PET-OMat-S (machine-learned potential) predicts that Lu1 N1 O1 V1 (P4/mmm, tetragonal) has a bulk elastic modulus of 157 GPa.
MACE-MPA-0 (machine-learned potential) gives Cu3 O4 Sr1 (P4/mmm, tetragonal) a bulk elastic modulus of 77 GPa.
DFT-PBEsol gives Hf4Mo3 (R-3m) (on the lattice of Nb4Mo3) a bulk elastic modulus of 228 GPa.
SevenNet-l3i5 (machine-learned potential) gives Au5 Mo1 (P-62m, hexagonal) a bulk elastic modulus of 123 GPa.
DFT-PBEsol predicts that Rh1 Ru1 Ti6 (I4/mmm, tetragonal) (on the lattice of Zr6RuRh) has a bulk elastic modulus of 46 GPa.
SevenNet-l3i5+D3(BJ) (machine-learned potential) predicts that Cd1 O5 Te2 (C2/c, monoclinic) has a bulk elastic modulus of 53 GPa.
DFT (r2SCAN) gives Ga2 Ni1 Pt1 Zr8 (P422, tetragonal) a bulk elastic modulus of 122 GPa.
SevenNet-0 (machine-learned potential) gives Ga1 Ni1 W6 (Pm-3, cubic) a bulk elastic modulus of 327 GPa.
Stillinger-Weber (force field) gives S1 Te2 Zn3 (Imm2, orthorhombic) a bulk elastic modulus of 84 GPa.
hybrid DFT (HSE06) predicts that Al2 S3 (I41md, tetragonal) has a bulk elastic modulus of 33 GPa.
DFT-PBEsol predicts that Ba1 O6 Pd1 Pt2 (Cmmm, orthorhombic) has a bulk elastic modulus of 183 GPa.
DFT (r2SCAN) predicts that Mo1 Ni8 V1 (P4/m, tetragonal) has a bulk elastic modulus of 243 GPa.
MACE-MPA-0 (machine-learned potential) gives Ca1 Cu1 In1 S3 (Cmcm, orthorhombic) a bulk elastic modulus of 51 GPa.
HSE06+D3 gives F1 Ir1 Se1 (P3m1, trigonal) (on the lattice of IrSF) a bulk elastic modulus of 74 GPa.
SevenNet-l3i5 (machine-learned potential) predicts that Mo1 Ta8 (I4/mmm, tetragonal) has a bulk elastic modulus of 205 GPa.
SevenNet-l3i5 (machine-learned potential) gives Na1 S1 Se1 Y1 (R3m, rhombohedral) a bulk elastic modulus of 41 GPa.
DFT-PBEsol gives Cd1 Hg1 Se2 (P4/mmm, tetragonal) (on the lattice of CdHgS2) a bulk elastic modulus of 126 GPa.
DFT (r2SCAN) predicts that B3 W2 (Cmcm, orthorhombic) (on the lattice of Cr2B3) has a bulk elastic modulus of 722 GPa.
DFT-PBEsol predicts that Al2 Mn3 Si1 (Cmmm, orthorhombic) has a bulk elastic modulus of 164 GPa.
MACE-MPA-0 (machine-learned potential) predicts that Fe6 Mn1 (C2/m, monoclinic) (remark: not the ground state) has a bulk elastic modulus of 72 GPa.
DFT (LDA) gives H4 Pd1 Sr2 (I4/mmm, tetragonal) a bulk elastic modulus of 49 GPa.
PET-MAD-S 1.6 (machine-learned potential) gives CaSiCl6 (R-3) a bulk elastic modulus of 28 GPa.
MACE-MPA-0 (machine-learned potential) gives Al1 Au4 Ga3 O8 (P1, triclinic) (remark: doubtful: it relaxed to a cell whose proportions differ from the given one's by over 8%) a bulk elastic modulus of 40 GPa.
Experimentally, C1 N1 (Pnnm) has a bulk modulus of 365 GPa (single crystal, single-crystal XRD on decompression). DFT (r2SCAN) gives C1 N1 (Pnnm, orthorhombic) a bulk elastic modulus of 360 GPa.
DFT-PBEsol predicts that Mo3Ir2NiSi3 (P3m1) has a bulk elastic modulus of 204 GPa.
SevenNet-l3i5 (machine-learned potential) predicts that Hf3 O8 Sc5 (R-3m, rhombohedral) has a bulk elastic modulus of 164 GPa.
DFT-PBEsol predicts that CaHfCl6 (R-3) has a bulk elastic modulus of 16 GPa.
DFT (LDA) gives Ga1 Ir2 Sc1 (Fm-3m, cubic) a bulk elastic modulus of 231 GPa.
hybrid DFT (HSE06) predicts that As3 Ga2 In2 Sb1 (P3m1, trigonal) has a bulk elastic modulus of 59 GPa.
PET-MAD-S 1.6+D3(BJ) (machine-learned potential) predicts that Br3 Cd1 H3 S1 (P1, triclinic) has a bulk elastic modulus of 13 GPa.
DFT-PBEsol gives Au8 Sn3 (C2/m, monoclinic) a bulk elastic modulus of 113 GPa.
DFT-PBEsol predicts that K2 Na1 O9 Ta3 (P-3m1, trigonal) has a bulk elastic modulus of 205 GPa.